r²SCAN+rVV10 gives TlLaMgTeO$_6$ [P4/nmm] a density of 7.72 g/cm³, an energy above competing phases of -3 meV/atom and a cohesive energy of 5.06 eV/atom.

DFT-r2SCAN predicts that CrB-type CaSi has a volume of 23.6 Å³ per atom. Experiment gives it a volume of 24.22 Å³/atom (diffraction).

DFT-PBEsol gives the (110) surface of LiPt2Be [Fm-3m] a work function of 4.27 eV.

DFT-r2SCAN predicts that Nb$_{11}$RuSi$_{24}$ [C222] has a bulk modulus of 186 GPa.

DFT-r2SCAN gives LiY4GaSi2 [I4/mcm] a shear modulus of 40 GPa and a Young's modulus of 100 GPa.

DFT-r2SCAN predicts that W$_3$Ge [P4/mmm] has a net magnetic moment of 0.00 μB per atom.

DFT-HSE06 gives Ga$_2$GeO$_5$ [Pnnm] a theoretical band gap of 4.48 eV.

DFT-r2SCAN predicts that CaTa$_{26}$C$_{27}$ [Fm$\bar{3}$m] has a formation energy of -0.66 eV per atom.

r²SCAN+rVV10 gives the (001) face of Ba$_2$La$_2$GeSe$_3$ [Pmma] a work function of 2.17 eV.

DFT-r2SCAN predicts that Sc$_2$GeN$_2$ [P4/nmm] has a net magnetic moment of 0.00 μB per atom.

HSE06, as a correction to r²SCAN+rVV10 predicts that the (110) face of Rb$_2$Ag$_2$TeS [Pmma] (atoms: as cut) has an ionisation energy by HSE06 of 4.18 eV and an electron affinity by HSE06 of 2.52 eV.

derived from HSE06, and from the study of a defect (r²SCAN, against HSE06's band edges) gives the hydrogen interstitial (H$_\text{i}$) in Ba$_3$In$_3$Ge$_2$TaO$_{14}$ [P3] a formation energy of H⁺ at hydrogen's donor level of 1.62 eV.

r²SCAN+U+rVV10 predicts that BaNi$_2$Co$_2$O$_8$ [P2/m] has a formation energy of -1.34 eV per atom.

DFT-r2SCAN predicts that the (01$\bar{1}$2) face of Be$_3$AlN$_3$ [R3m] has a surface energy of 2.13 J/m².

DFT-HSE06 gives Cs$_3$LiCuCl$_5$ [Pnma] a theoretical band gap of 4.63 eV.

DFT-HSE06 predicts that orthorhombic Ag2SO4 [Fddd] has a formation energy of -0.95 eV per atom. When it is measured, the formation enthalpy is -716 kJ/mol (298.15 K, evaluated thermochemical table).